At the r²SCAN+D3 level, rocksalt EuS shows a volume of 24.8 Å³ per atom. Measurements on it find a volume of 26.58 Å³/atom (diffraction).
According to optB86b-vdW, beta-SeCl4 has a volume of 26.5 Å³ per atom. In experiments on it, the volume is 27.18 Å³/atom (diffraction).
At the PBE level, rhombohedral LaIr3 in R-3m shows a volume of 18.8 Å³ per atom.
According to PBE+D3, rhombohedral K3B6O10Cl in R3m has a volume of 13.1 Å³ per atom. When it is measured, the volume is 12.91 Å³/atom (293 K, diffraction).
According to rVV10, orthopyroxene MnGeO3 has a volume of 12.6 Å³ per atom. In experiments on it, the volume is 12.20 Å³/atom (diffraction).
At the vdW-DF3-opt2 level, orthorhombic Rb2CuVS4 in Fddd shows a volume of 25.6 Å³ per atom. Experimentally, it has a volume of 26.55 Å³/atom (293 K, diffraction).
According to optB86b-vdW, tetragonal LaCuOS in P4/nmm has a volume of 16.6 Å³ per atom. Experimentally, it has a volume of 17.00 Å³/atom (diffraction).
At the PET-OMATPES (a learned potential that was trained on r²SCAN), at its own relaxed structure and not DFT's level, monoclinic ThC2 shows a volume of 15.6 Å³ per atom. Experiment gives it a volume of 14.69 Å³/atom (diffraction).